DFT results

the study of adsorption in BEEF-vdW (on RPBE's structures) gives Sc4HfN5(31-2) surface (C2/m, #12) (slab: large) a spread of the adsorption energy of H over BEEF-vdW's ensemble of 0.26 eV. DD-RSH-CAM with spin-orbit coupling predicts that ilmenite-type LiNbO3 has a calculated excess of the least direct gap over the band gap by DD-RSH-CAM of 0.00 eV. r²SCAN predicts that RbAlO2 (Pbca, #61) has a density of 3.89 g/cm³, an energy above competing phases of -161 meV/atom and a cohesive energy of 5.29 eV/atom. r²SCAN predicts that CrNbI6 (P-31m, #162) (remark: the magnetic order is undecided) has a largest atomic moment of 2.97 μB and a magnetisation of 0.00 T. r2SCAN+rVV10 gives ScTiGe4(013) surface (Amm2, #38) a surface energy of 1.37 J/m². r²SCAN gives BaCu2S2 (P-3m1) an energy of formation of -1.04 eV per atom. HSE06 gives ZnBeTe2 (P-4m2, #115) a complexity factor of the holes in HSE06 of 0.8, a hole mass in HSE06, in the lightest direction of 0.39 mₑ, a hole mass in HSE06, in the heaviest direction of 0.53 mₑ, a least vertical distance from the holes' band to the next, near its edge, in HSE06 of 0.08 eV, an assured complexity factor of the holes in HSE06 of 0.8 and an assured density-of-states mass of the holes in HSE06 of 0.37 mₑ. the study of adsorption in HSE06+D4 (starting from r2SCAN's structures) predicts that bcc Nb(110) surface has an adsorption energy of H by HSE06+D4 of -1.15 eV, an adsorption energy of N by HSE06+D4 of -2.65 eV and an adsorption energy of H less that of N by HSE06+D4 of 1.50 eV. HSE06 gives Ca2BiO2(AsO4) (Cmc2_1, #36) a volume of 14.9 Å³ per atom. Experiment gives it a volume of 14.75 Å³/atom (diffraction). r²SCAN predicts that zinc-blende BeS has an electronic permittivity by r2SCAN of 4.94. r2SCAN+rVV10 gives CdZn2O3(110) surface (Cmc2_1, #36) a surface energy of 1.26 J/m². r2SCAN+rVV10 predicts that TlHoTe2 (R-3m, #166) has an energy of formation of -1.23 eV per atom. r²SCAN gives the (20-3) surface of GaB15As8P8 (C2) a surface energy of 1.60 J/m². r2SCAN+rVV10 gives Nb5In2 (C2/m, #12) an energy of formation of -0.04 eV per atom. r2SCAN+U gives the F interstitial in Ba5Co4MnO14 (P2_1, #4) a binding energy of one added F atom of 2.09 eV, a volume that one added F atom takes up of -0.3 Å³ and a change of the cell's net moment with one F atom added of 1 μB. PBEsol predicts that Sc2InC MAX phase has a bulk modulus of 90 GPa. r2SCAN+rVV10 predicts that GaSn2Bi (I-42d, #122) has an energy of formation of 0.05 eV per atom. an NMR calculation (GIPAW in r2SCAN-L, calibrated on measured shifts) gives GaV3O9 (C2/c, #15) (element: O) a mean shift of ¹⁷O of 651 ppm. r²SCAN gives Ac2Cu3 (Cmcm, #63) a density of 8.60 g/cm³, an energy above competing phases of 7 meV/atom, a cohesive energy of 3.90 eV/atom and a states at Fermi level of 0.60 per eV per atom. HSE06 gives Ag16Ga8B8TeSe31 (P1, #1) a calculated band gap of 1.86 eV. HSE06 (on a learned potential's structures, which DFT didn't relax again where its forces were small, with any size correction from that potential's own relaxations, and in HSE06's lattice) gives Mn2V3O8 (C2/m) a migration barrier for interstitial Cu along the easiest path, by HSE06 of 0.125 eV. r²SCAN predicts that Sc3Rh4Si4 (Immm) has a bulk modulus of 171 GPa. r²SCAN predicts that Nb3SnC2(0001) surface (P6_3/mmc, #194) (slab: large) has an adsorption energy of F by r2SCAN of -1.94 eV. r²SCAN gives the Zn interstitial in Hf2CN (R-3m, #166) a change of the cell's net moment with one Zn atom added of 0.00 μB. r²SCAN gives LaCoSb2(100) surface (P4/nmm, #129) a surface energy of 0.91 J/m². r2SCAN+U gives Ba5SrLa2Fe4O15 (Cc) (remark: the magnetic order is undecided) a largest atomic moment of 3.86 μB, a magnetisation of 0.27 T and a lead of parallel spins over the best other order of -65 meV per magnetic atom. r2SCAN+rVV10 predicts that MgZn2S3(132) surface (Fdd2, #43) has a surface energy of 0.71 J/m². r²SCAN predicts that Li3Cu2O4(001) surface (C2/m, #12) has a work function of 3.91 eV. B3LYP predicts that Ga31AlO48 (R3) has a net moment of 0.00 μB per atom. r²SCAN predicts that trirutile FeTa2O6 has an energy of formation of -2.74 eV per atom. r²SCAN gives the (331) surface of HfNb2Re (Fm-3m) a work function of 3.93 eV. r2SCAN+rVV10 gives Ca5Hg3 (I4/mcm, #140) an elongation of the equilibrium shape of 1, a flatness of the equilibrium shape of 1.142, a share of the equilibrium shape on its main form of face of 26 %, a mean surface energy of the equilibrium shape of 0.72 J/m², a formation energy of a 5 nm particle of -0.313 eV per atom and a sphericity of the equilibrium shape of 0.97.